Calculated properties

r2SCAN predicts that a neutral Ti vacancy in Mg2TiO4 (Pbam) (28-atom cell) has a theoretical largest gap near E_F of 1.548 eV and a theoretical occupied-unoccupied gap of 0.064 eV.
LDA gives tetragonal ordered Mg₀.₂₅Cd₀.₅Zn₀.₂₅Se (P-42m) a theoretical largest gap near E_F of 0.918 eV and a theoretical occupied-unoccupied gap of 0.918 eV.
HSE06 predicts that a neutral Al vacancy (site 1 of 6) in ScGaAl6N8 (Pm) (32-atom cell) (remark: doubtful: the cell, or its vacuum, may be too small for this result) has a theoretical largest gap near E_F of 2.179 eV, a theoretical occupied-unoccupied gap of 1.699 eV, a total spin magnetic moment of the cell of 1 Bohr magnetons and a largest atomic spin magnetic moment of 0.626 Bohr magnetons.
BLYP predicts that a neutral vacancy on the O sublattice (VO) in rhombohedral Pb₂AlTaO₆ (R-3) (40-atom simulation cell) has a theoretical largest gap near E_F of 1.269 eV and a theoretical occupied-unoccupied gap of 1.007 eV.
HSE06 gives a Zn atom occupying a Cu lattice site (ZnCu) in tetragonal CuInTe₂ (I-42d) (1 out of 8) a theoretical largest gap near E_F of 0.894 eV and a theoretical occupied-unoccupied gap of 0.000 eV. Experiment gives undoped CuInTe2 (chalcopyrite, I-42d) a band gap of 0.95 eV (298 K).
DD-PBE0 gives a neutral native P interstitial (Pᵢ) in trigonal Na₃Ba₃PBi₂ (P31m) (27-atom simulation cell) (remark: doubtful) a theoretical largest gap near E_F of 0.529 eV and a theoretical occupied-unoccupied gap of 0.529 eV.
HSE06 predicts that a Cu atom occupying a Cd lattice site (CuCd) in trigonal Pb₅CdS₆ (P-3m1) (1 out of 4) has a theoretical largest gap near E_F of 0.794 eV and a theoretical occupied-unoccupied gap of 0.000 eV.
PBE0-1/3 gives a Bi atom occupying a Si lattice site (BiSi) in hexagonal La₃CuSiS₇ (P6₃) (1 out of 4) (remark: doubtful) a theoretical largest gap near E_F of 1.942 eV.
HISS predicts that a Te atom occupying a Se lattice site (TeSe) in cubic PbSe₂ (Pa-3) (1 out of 16) has a theoretical largest gap near E_F of 1.148 eV and a theoretical occupied-unoccupied gap of 1.148 eV.
revTPSS predicts that a neutral vacancy on the Sb sublattice (VSb) (site 4 of 4) in a sheet of ordered Sb₂S₀.₅Se₀.₅Te₂ (20-atom simulation cell) has a theoretical largest gap near E_F of 0.700 eV and a theoretical occupied-unoccupied gap of 0.000 eV.
HSE06 gives a Ca atom occupying a La lattice site (CaLa) (4-fold site) in orthorhombic La₃NbO₇ (Cmcm) (8.33% Ca-doped) a theoretical largest gap near E_F of 3.740 eV, a theoretical occupied-unoccupied gap of 0.498 eV, a total spin magnetic moment of the cell of 1 Bohr magnetons and a largest atomic spin magnetic moment of 0.229 Bohr magnetons. In experiments on undoped La3NbO7 (phase not stated), the band gap is 3.9 eV (powder).
HSE06 predicts that cubic ordered ZnSe₀.₂₅Te₀.₇₅ (P-43m) has a theoretical largest gap near E_F of 1.976 eV and a theoretical occupied-unoccupied gap of 1.976 eV.
HSE06 predicts that an Ag atom occupying a Pb lattice site (AgPb) (site 2 of 4) in monoclinic Pb₄Cd₂SnTe₇ (Cm) (1 out of 12) has a theoretical largest gap near E_F of 0.564 eV and a theoretical occupied-unoccupied gap of 0.000 eV.
DD-r²SCANH gives Na2TlNbO4 (I-42m) a theoretical largest gap near E_F of 5.573 eV and a theoretical occupied-unoccupied gap of 5.573 eV.
r²SCAN+D4 predicts that a neutral vacancy on the Al sublattice (VAl) (next to 1 As and 3 P) in trigonal ordered Ga₀.₂₅Al₀.₇₅P₀.₅As₀.₅ (P3m1) (32-atom simulation cell) (remark: doubtful: the moment doesn't fit the electron count, so bands are partly filled on this k-mesh) has a theoretical largest gap near E_F of 0.954 eV and a theoretical occupied-unoccupied gap of 0.000 eV.
HISS predicts that trigonal K₂PtC₆N₆ (P-31m) has a theoretical largest gap near E_F of 8.214 eV and a theoretical occupied-unoccupied gap of 8.214 eV.
r2SCAN predicts that a S atom occupying a Cl lattice site (SCl) in rhombohedral KClF₆ (R-3) (1 out of 4) (remark: doubtful: the cell's symmetry or starting geometry may have kept it from a lower structure) has a theoretical largest gap near E_F of 3.064 eV and a theoretical occupied-unoccupied gap of 0.000 eV.
HSE06 predicts that a Bi atom occupying a Sn lattice site (BiSn) in monoclinic ZnAl₂SnN₄ (Pm) (1 out of 4) (remark: doubtful) has a theoretical largest gap near E_F of 0.787 eV.
r2SCAN gives a neutral vacancy on the Al sublattice (VAl) (site 1 of 2) in orthorhombic ordered Ga₀.₅Al₀.₅Sb (C222) (24-atom simulation cell) a theoretical largest gap near E_F of 0.672 eV and a theoretical occupied-unoccupied gap of 0.000 eV.
HSE06 gives tetragonal CuInGa₄Se₈ (P-42m) a theoretical largest gap near E_F of 1.344 eV and a theoretical occupied-unoccupied gap of 1.344 eV.
HSE06 gives a neutral Cu interstitial in Fr2NiCl6 (Fm-3m) (36-atom cell) (remark: doubtful) a theoretical largest gap near E_F of 1.608 eV, a theoretical occupied-unoccupied gap of 1.608 eV, a total spin magnetic moment of the cell of 1 Bohr magnetons and a largest atomic spin magnetic moment of 1.084 Bohr magnetons.
r2SCAN gives an As atom occupying an O lattice site (AsO) (4-fold site) in A-type Y₂O₃ (P-3m1) (5.56% As-doped) a theoretical largest gap near E_F of 2.398 eV and a theoretical occupied-unoccupied gap of 0.648 eV. In the lab, undoped Y2O3 (Ia-3) shows a band gap of 5.6 eV (approximate).
HSE06 gives a Te atom occupying an I lattice site (TeI) (3-fold site) in monoclinic ordered Cs₀.₄Li₀.₆I (C2/m) (20% Te-doped) a theoretical largest gap near E_F of 2.629 eV, a theoretical occupied-unoccupied gap of 1.433 eV, a total spin magnetic moment of the cell of 1 Bohr magnetons and a largest atomic spin magnetic moment of 0.499 Bohr magnetons.
WC gives a Cl atom occupying a Se lattice site (ClSe) (site 1 of 4) in trigonal ordered Mg₀.₂₅Cd₀.₇₅Se₀.₅Te₀.₅ (P3m1) (1 out of 12) (remark: doubtful: the moment doesn't fit the electron count, so bands are partly filled on this k-mesh) a theoretical largest gap near E_F of 0.241 eV and a theoretical occupied-unoccupied gap of 0.000 eV.
SCAN+rVV10 gives a P atom occupying a Se lattice site (PSe) (site 1 of 2) in rhombohedral ordered Cd₀.₇₅Zn₀.₂₅Se₀.₅Te₀.₅ (R3m) (1 out of 8) a theoretical largest gap near E_F of 0.747 eV and a theoretical occupied-unoccupied gap of 0.000 eV.
r²SCAN0 predicts that a Te atom occupying an In lattice site (TeIn) in h-YInO₃ (1 out of 6) (remark: doubtful: a missing or small moment may come from starting with too little spin, or none) has a theoretical largest gap near E_F of 1.495 eV, a theoretical occupied-unoccupied gap of 0.000 eV, a total spin magnetic moment of the cell of 0.000 Bohr magnetons and a largest atomic spin magnetic moment of 0.000 Bohr magnetons. Measurements on undoped YInO3 (P63cm) find a band gap of 3.8 eV (powder, diffuse reflectance edge).
GW (G0W0 from r²SCAN) gives a Rb atom occupying a Cs lattice site (RbCs) (5-fold site) in triclinic Cs₃MnO₃ (P1) (1 out of 12) a theoretical largest gap near E_F of 3.074 eV and a theoretical occupied-unoccupied gap of 3.074 eV.
PBEsol predicts that a Cl atom occupying a S lattice site (ClS) in orthorhombic ordered Mg₀.₂₅Cd₀.₇₅S₀.₅Se₀.₅ (Fmm2) (1 out of 8) has a theoretical largest gap near E_F of 1.129 eV and a theoretical occupied-unoccupied gap of 0.000 eV.
r²SCAN+SOC gives a neutral vacancy on the Cs sublattice (VCs) (14-fold site) in rhombohedral Cs₃Ag₃P₂ (R-3m) (32-atom simulation cell) a theoretical largest gap near E_F of 1.745 eV and a theoretical occupied-unoccupied gap of 0.000 eV.
HSE06 predicts that rhombohedral Ba₂AuO₂I (R-3m) has a theoretical largest gap near E_F of 3.417 eV and a theoretical occupied-unoccupied gap of 3.417 eV.
HSE06 gives a Ga atom occupying a Mg lattice site (GaMg) in trigonal BaMg₂FeH₈ (P-3m1) (1 out of 6) a theoretical largest gap near E_F of 3.144 eV and a theoretical occupied-unoccupied gap of 0.000 eV.
HSE06 predicts that a Ga atom occupying a Zn lattice site (GaZn) in trigonal BeZnTe₂ (P3m1) (1 out of 9) has a theoretical largest gap near E_F of 1.626 eV and a theoretical occupied-unoccupied gap of 0.000 eV.